[HSE06@PBE] cubic AlSb, (1 1 0)-oriented surface, 19.8 Å thick film: ionization potential (IP) = 5.1 eV [experiment: ionisation energy 5.22 eV ((110) face)]
[rVV10] rutile MgF₂ (P4₂/mnm), (0 0 1)-oriented surface, 10.7 Å thick film: ionization potential (IP) = 7.9 eV
[PBEsol+D3(BJ)] periclase (MgO), (0 0 1)-oriented surface, 8.5 Å thick film: ionization potential (IP) = 5.3 eV [experiment: MgO (Fm-3m): ionisation energy 6.7 eV (MIES)]
[HSE06] BiScSTe2 (R3m), sheet, 2 layers (remark: doubtful): ionization potential (IP) = 6.2 eV
[HSE06@PBE] zinc-blende GaN (F4̄3m), (1 1 0)-oriented surface, 9.5 Å thick film: ionization potential (IP) = 6.7 eV [experiment: GaN (P63mc): ionisation energy 7.5 eV (p-type; sum of electron affinity and band gap)]
[PBEsol] ZrHfO₄ (P2₁/m), (0 1 0)-oriented surface, 3.4 Å thick film: ionization potential (IP) = 7.2 eV
[PBE+D3(BJ)] Janus SnSSe (P3m1), sheet, 1 layer (remark: doubtful): ionization potential (IP) = 6.0 eV
[PBE0@PBE] Ga3AlAs4 (Cm), (010) surface, 9.9 Å film: ionization potential (IP) = 5.9 eV
[LAK] Pb₂SeTe (R3̄m), (112̄0)-oriented surface, 8.9 Å thick film: ionization potential (IP) = 4.8 eV
[LAK] Cs₂PtC₂ (P3̄m1), (112̄0)-oriented surface, 5.8 Å thick film: ionization potential (IP) = 1.0 eV
[LDA] ferroelectric orthorhombic HfO₂, (1 0 0)-oriented surface, 7.8 Å thick film (remark: doubtful: a label or description may not fit the structure that was computed): ionization potential (IP) = 7.5 eV
[r2SCAN+D3(BJ)] BeSiP₂ (R3m), (112̄0)-oriented surface, 9.0 Å thick film: ionization potential (IP) = 5.5 eV
[PBE+D3(BJ)] rock-salt AgBr (Fm-3m), (001) surface, 11.7 Å film: ionization potential (IP) = 5.4 eV [experiment: AgBr (Fm-3m): ionisation energy 6 eV (photoemission threshold)]
[rev-vdW-DF2] wurtzite AlAs (P6₃mc), (101̄0)-oriented surface, 3.5 Å thick film: ionization potential (IP) = 5.8 eV [experiment: AlAs (F-43m): ionisation energy 6 eV]
[HSE06] cinnabar (HgS) (P3221), (10-10) surface, 11.9 Å film: ionization potential (IP) = 6.6 eV [experiment: HgS (phase not stated): ionisation energy 5.9 eV (photoelectric threshold)]
[PBE+D3(BJ)] Ga₃P₂As (Cm), (0 1 0)-oriented surface, 17.5 Å thick film: ionization potential (IP) = 5.1 eV
[PBE] diamond cubic Si, (0 0 1)-oriented surface, 4.1-Å-thick slab passivated with hydrogen: ionization potential (IP) = 5.7 eV
[PBE+D3(BJ)] rock-salt LiCl (Fm-3m), (110) surface, 14.6 Å film: ionization potential (IP) = 6.8 eV
[revPBE+D3] β-Si₃N₄, (0001)-oriented surface, 4.4 Å thick film: ionization potential (IP) = 5.8 eV
[HSE06@PBE] rhombohedral GeTe, (112̄0)-oriented surface, 16.9 Å thick film: ionization potential (IP) = 5.0 eV
[revPBE] Ti₂SiTe₆ (C2/m), (0 1 0)-oriented surface, 3.6 Å thick film: ionization potential (IP) = 4.9 eV
[optB88-vdW] 2H-CuAlO2 (P63/mmc), (11-20) surface, 5.8 Å film: ionization potential (IP) = 5.2 eV
[PBE0@PBE] Ge2N2O (Cmc21), (110) surface, 4.9 Å film: ionization potential (IP) = 7.9 eV
[PBEsol] In₄GaP₂As₃ (R3m), (112̄0)-oriented surface, 4.2 Å thick film: ionization potential (IP) = 5.3 eV